RPA@PBEsol run on cubic Ni2VAl [No. 225] (remark: doubtful: it includes the strain energy of another functional's geometry) finished: formation energy = -0.38 eV per atom
HSE12 run on orthorhombic TiTaIrNi5 [No. 25], ε_biax = -1% in the (010) plane finished: density of states within about 0.2 eV of the Fermi level = 0.183 states/eV per atom, energy relative to the unstrained cell = 3.051 meV/atom, mean in-plane stress, positive in tension = -4.210 GPa
r²SCAN+rVV10 run on orthorhombic Ni2Se3 [No. 63], in the Pd2Se3 lattice finished: onset of strong absorption (10 per μm) = 0.970 eV, reflectance at 589 nm = 42.70 %, refractive index at 589 nm = 3.458, extinction coefficient at 589 nm = 2.066, refractive index at 193 nm = 1.462, extinction coefficient at 193 nm = 1.193
SevenNet-0 (machine-learned potential) run on monoclinic Hf2S3 [No. 12] finished: volume = 19.8 Å³ per atom
PBEsol run on tetragonal GeSe2 [No. 122], ε_biax = +1.6% in the (001) plane finished: volume = 27.0 Å³ per atom
PET-OMat-S (machine-learned potential) run on WMo6 [I4/mmm] finished: elastic constant C44 = 100.3 GPa, Poisson's ratio (Hill average) = 0.301, longitudinal speed of sound in a polycrystal = 5.995 km/s, transverse speed of sound in a polycrystal = 3.197 km/s, elastic Debye temperature = 423.3 K
HSE06+D3 run on monoclinic C30H18 [No. 14], 2 GPa finished: computed band gap = 3.07 eV
LDA run on tetragonal Nb2MnFeIr2Al2 [No. 115], ε_biax = -0.75% in the (001) plane finished: volume = 13.5 Å³ per atom
PET-OMat-S (machine-learned potential) run on rhombohedral CsBiSSe [No. 160] finished: elastic constant C44 = 19.68 GPa, Poisson's ratio (Hill average) = 0.265, longitudinal speed of sound in a polycrystal = 3.168 km/s, transverse speed of sound in a polycrystal = 1.792 km/s, elastic Debye temperature = 184.8 K
PET-OMat-S (machine-learned potential) run on rhombohedral PbHfS3 [No. 161], ε_biax = -2.4% in the (0001) plane finished: volume = 23.8 Å³ per atom [experimental value: unstrained PbHfS3 (Pnma): volume = 23.40 Å³/atom (diffraction)]
PBEsol run on orthorhombic Hf3Co4Ge4 [No. 71] finished: density of states within about 0.4 eV of the Fermi level = 0.691 states/eV per atom
r2SCAN run on monoclinic Cd5HgS3TeSe2 [No. 8], (001) biaxial strain, ε∥ = -2.4%, ε⊥ = 0 finished: mean in-plane stress, positive in tension = -3.082 GPa
r2SCAN run on trigonal YLuAl2O6 [No. 164] finished: mean electron effective mass = 0.40 electron masses
SG4 run on trigonal SnPt3Te8 [No. 164] finished: density of states within about 0.4 eV of the Fermi level = 0.407 states/eV per atom
r2SCAN run on orthorhombic TaCo [No. 51] finished: density = 14.34 g/cm³, mean distance to the nearest neighbour = 2.579 Å, lattice constant a = 4.331 Å, lattice constant b = 2.765 Å, lattice constant c = 4.639 Å, mean distance from the Ta site to its 12 nearest neighbours = 2.725 Å
HSE06 run on monoclinic Sn2BiScSe2S3 [No. 8] finished: volume = 27.1 Å³ per atom
MACE-MPA-0 (machine-learned potential) run on NaCl-type SnAs (remark: without LO-TO splitting) finished: highest zone-center phonon frequency = 90 cm⁻¹
optPBE-vdW run on rhombohedral Y6OsO12 [No. 148] finished: volume = 13.8 Å³ per atom
r2SCAN run on hexagonal AgCeCu2 [No. 194] (remark: doubtful) finished: volume = 18.5 Å³ per atom
PET-OMat-S (machine-learned potential) run on tetragonal MnFe2Si [No. 131] finished: energy relative to the Fm-3m order = 87.70 meV/atom
HSE06 run on hexagonal Ti4GaSn [No. 187] finished: computed band gap = 0.00 eV
optPBE-vdW run on rhombohedral TiBi2FeO6 [No. 146] finished: formation energy = -1.90 eV per atom
M06-2X run on Ag2CdGeSe3Te [Cm] finished: computed band gap = 3.23 eV
PBEsol run on trigonal Pt2PdMn3 [No. 156] (remark: not the ground state) finished: net magnetic moment = 1.61 μB per atom